- CuAu-I AlAs2Ga: HSE06 hybrid DFT calculated bandgap energy 1.88 eV
- SrY2O4 (strontium yttrate) (Pnma): DD-RSH-CAM with spin-orbit coupling calculated bandgap energy 6.73 eV [experiment: band gap 6.1 eV (vacuum-ultraviolet reflectance)]
- IO2PbSb (I4mm): HSE06+D3 calculated bandgap energy 2.23 eV [experiment: IO2PbSb (alloy, I4/mmm): band gap 2.48 eV (UV/Vis diffuse reflectance)]
- AuBa8Bi5 (I-4): HSE06 hybrid DFT calculated bandgap energy 1.02 eV
- AuS2Sc (R-3m): DD-RSH-CAM with spin-orbit coupling calculated bandgap energy 2.48 eV
- ZnSiP2 (P-4m2): HSE06 hybrid DFT calculated bandgap energy 1.46 eV [experiment: ZnSiP2 (chalcopyrite, I-42d): band gap 2.1 eV (earlier experiments on single crystals)]
- BaZrO3 (BZO) (I4/mcm): r2SCAN meta-GGA calculated bandgap energy 3.74 eV [experiment: BaZrO3 (cubic perovskite, Pm-3m): band gap 4.74 eV (UV-visible transmittance)]
- Ag3CaGa2 (Cmmm): r2SCAN meta-GGA calculated bandgap energy 0.00 eV